| Compound | Symmetry | System | Theory | Volume [Å3/atom] | experimental value |
|---|---|---|---|---|---|
| trigonal Al2 As1 P1 | P3m1, #156 | +1% (0001) biaxial strain | MACE-MPA-0 (machine-learned potential) | 22.4 | - |
| CO2 | P3221 | - | SevenNet-0+D3(BJ) (machine-learned potential) | 7.2 | CO2 (Pa-3): volume 14.82 Å³/atom (150 K, diffraction) |